Simulation summary

r²SCAN+rVV10 gives BeAu₂SiTe₄ in I4̄ a largest eigenvalue of κ_lat (r2SCAN, phonon BTE, T = 300 K) of 0.43 W/mK.

DFT-r2SCAN predicts that the (110) surface of Sc4Mg3Cu in P4/mmm has a surface energy of 1.18 J/m².

r²SCAN, of the electrons alone, at long wavelengths gives CaTm₂O₄ in Pnma a birefringence δ of 0.050 and a refractive index n of 1.967.

DFT-HSE06 gives perovskite NdRhO₃ in Pnma a mean atomic volume of 12.0 Å^3/atom. Experimentally, NdRhO3 (Pnma) has a volume of 12.01 Å³/atom (294 K, diffraction).